DFT results

Compound  Symmetry  Case  measured  Theory  Remark  Result
PSF3  Pmn21, No. 31  -  -  r2SCAN+D3(BJ)  without LO-TO splitting  highest zone-center phonon frequency 952 cm⁻¹
yavapaiite-type BaGeP2O8  -  -  volume = 12.95 Å³/atom (293 K, diffraction)  r²SCAN  -  volume 13.0 Å³ per atom
ordered Sc0.5Al0.5N  R3m, No. 160  -  -  PBEsol  -  elastic constant C33 343.8 GPa; elastic constant C44 28.06 GPa; Poisson's ratio (Hill average) 0.352; longitudinal speed of sound in a polycrystal 8.448 km/s; transverse speed of sound in a polycrystal 4.037 km/s; elastic Debye temperature 585.2 K
Au2Cs3Br  Immm, No. 71  -  -  vdW-DF3-opt2  -  volume 46.4 Å³ per atom
Zr2HfN  Immm, No. 71  -  -  rev-vdW-DF2  -  density of states within about 0.2 eV of the Fermi level 0.571 states/eV per atom; mean Fermi velocity 3.707 10⁵ m/s
ordered Cd0.25Hg0.75Te  I-42m, No. 121  -  -  PBEsol  -  volume 34.4 Å³ per atom
Si2CSn  Fmm2, No. 42  (010) in-plane biaxial strain of +1.5%  -  HISS  -  calculated band gap 0.67 eV
HfRb2Br6  I4/m, No. 87  -  -  PBEsol  -  formation energy -1.78 eV per atom
alpha-As2Te3  C2/m, No. 12  -  volume = 28.45 Å³/atom (diffraction)  HSE06+D3  -  volume 28.5 Å³ per atom
Cu5In  C2/m  +3% biaxial strain in the (001) plane  -  PBEsol  -  lowest optical phonon at the zone centre (negative if imaginary) 68.77 cm⁻¹
Hg4ZnMgS5Se  Cm, No. 8  -  -  LAK  doubtful: it includes the strain energy of another functional's geometry  energy of mixing from MgZn5S5Se and MgHg5S5Se in the Cm structure 4.082 meV/atom
In2CuPd  P4/mmm, No. 123  -  -  PET-OMat-S (machine-learned potential)  -  bulk modulus 91 GPa
Mn5HgS2Te4  P3m1  on the lattice of Cd5HgS2Te4  -  LDA  -  density of states within about 0.4 eV of the Fermi level 0.477 states/eV per atom; spin polarisation near the Fermi level -81.27 %; largest spin moment on one atom 4.343 μB
Co7Mn  P4/mmm, No. 123  -  -  r²SCAN  -  net magnetic moment 1.51 μB per atom
NiAs-type CuSn  P63/mmc, No. 194  (10-10) in-plane biaxial strain of +1.2%  -  r²SCAN  -  lowest optical phonon at the zone centre (negative if imaginary) 105.9 cm⁻¹
Cu2InGaTe4  I-4  +0.75% biaxial strain in the (110) plane  Cu2InGaTe4 (alloy, I-42d): band gap = 1.27 eV (film, optical absorption)  TASK  -  calculated band gap 0.86 eV
LaAuGa6  P4/mmm  at 10 GPa  -  r²SCAN  -  lattice constant a 4.365 Å; lattice constant c 7.510 Å; density 8.751 g/cm³; mean distance to the nearest neighbour 2.569 Å; shortest distance from La to its first shell of neighbours 3.253 Å; longest distance from La to its first shell of neighbours 3.303 Å
AgLiO  Cmmm, No. 65  -  -  r2SCAN-L  -  calculated band gap 0.00 eV
RuZrTe  F-43m, No. 216  +1.6% [111] uniaxial strain  -  LDA  -  calculated band gap 1.05 eV
SnCd4Te5  I4/mmm, No. 139  -  -  PET-OMat-S (machine-learned potential)  -  formation energy -0.29 eV per atom
ZrSn2S5Se  P3m1  +0.8% biaxial strain in the (0001) plane  -  rVV10  -  lowest optical phonon at the zone centre (negative if imaginary) 21.82 cm⁻¹
WPO4  Amm2, No. 38  -  -  HSE06  -  calculated band gap 0.00 eV
GeSn4C  Cm, No. 8  pressure: 1.5 GPa  -  HSE06  -  calculated band gap 0.00 eV
Ta4CP2N  P-3m1, No. 164  -  -  LDA+SOC  doubtful: it includes the strain energy of another functional's geometry  formation energy -0.89 eV per atom
AgLi4Cl5  R3m, No. 160  -  -  PET-OMat-S (machine-learned potential)  -  shear modulus (Hill average) 7.78 GPa; Young's modulus (Hill average) 21.11 GPa; elastic constant C11 35.12 GPa; elastic constant C12 18.76 GPa; elastic constant C13 17.76 GPa; elastic constant C33 44.41 GPa
h-BN  P63/mmc, No. 194  relaxed from P63/mmc  volume = 9.04 Å³/atom (diffraction)  r2SCAN+rVV10  -  volume 8.8 Å³ per atom
MgMoAu2  P4/mmm  -  -  PBEsol  without LO-TO splitting  highest zone-center phonon frequency 254 cm⁻¹
AuAg2Pt3Ca3Sr3  C2, No. 5  -  -  PBEsol  -  formation energy -0.61 eV per atom
HfZr3Ta4N4  I4mm  -  -  r2SCAN+SOC  -  formation energy -1.26 eV per atom
NiRuLa  Imma, No. 74  -  -  r²SCAN  -  density of states within about 0.2 eV of the Fermi level 0.727 states/eV per atom; Drude plasma energy (mean over directions) 3.757 eV; resistivity times mean free path, ρλ (mean over directions) 13.03 10⁻¹⁶ Ω m²
AlAgTe2  P-4m2, No. 115  -  -  MN15-L  -  mean electron effective mass 0.16 electron masses
InScLa2O6  R-3, No. 148  -  -  r²SCAN  -  lowest optical phonon at the zone centre (negative if imaginary) -58.80 cm⁻¹